Calculated properties

1. ScCrTeO₆ in P3̄1c: HSE calculated band-gap energy 4.20 eV
2. CaHgSn₂As₄ in I4̄: G0W0 with spin-orbit coupling calculated band-gap energy 0.31 eV
3. RbV₅Se₈ in C2/m: r2SCAN+rVV10 calculated band-gap energy 0.00 eV
4. Mg2SiO4 in Cmc21: HSE calculated band-gap energy 6.75 eV; vs measured: Mg2SiO4 (Pnma): optical gap 8.4 eV (optical absorption and reflectivity)
5. CdBeS₂ in I4̄2d: an optimally tuned hybrid with spin-orbit coupling calculated band-gap energy 4.15 eV
6. K₂Cu(CO₃)₂ in Fdd2: HSE calculated band-gap energy 3.89 eV
7. KCl: HSE calculated band-gap energy 6.50 eV; vs measured: band gap 8.5 eV
8. SrV4O10 in P-1: HSE calculated band-gap energy 2.69 eV
9. YNiSi₃ in Cmmm, spin-restricted: r²SCAN calculated band-gap energy 0.00 eV; vs measured: YNiSi3 (Cmmm): band gap 0 eV (a metal, no gap)
10. SiSeS in P2₁/c: HSE calculated band-gap energy 3.85 eV
11. FeScW₂O₈ in P1̄: r2SCAN+U calculated band-gap energy 1.11 eV
12. ZnBe₂Te₃ in Imm2: HSE calculated band-gap energy 2.67 eV
13. BaICl in Pnma: r2SCAN+rVV10 calculated band-gap energy 4.78 eV
14. Cs₃InO₃ in P2₁/c: r²SCAN calculated band-gap energy 2.78 eV
15. AlB₂ in P6/mmm: r²SCAN calculated band-gap energy 0.00 eV
16. La₂Te₂S in Cmc2₁: HSE calculated band-gap energy 1.88 eV
17. Sr2Cu(BO3)2 in P21/c: r2SCAN+U calculated band-gap energy 2.09 eV
18. Ba3PbCl4F4 in P4mm: GW (G0W0@HSE06) calculated band-gap energy 7.94 eV
19. V₃MoO₆ in R32: HSE calculated band-gap energy 0.65 eV
20. Ca2SnS4 in Pnma: G0W0 with spin-orbit coupling calculated band-gap energy 4.16 eV; vs measured: Ca2SnS4 (orthorhombic): band gap 2.32 eV
21. LiSiBO4 in I-4: r2SCANh calculated band-gap energy 8.39 eV
22. BiNb₂O₆ in C2/m: r²SCAN calculated band-gap energy 0.00 eV
23. Cu₃Ga₃SiSe₈ in P4̄: r²SCAN calculated band-gap energy 1.21 eV
24. Cd₂SnGeP₄ in I4̄: DD-r2SCANH with spin-orbit coupling calculated band-gap energy 1.52 eV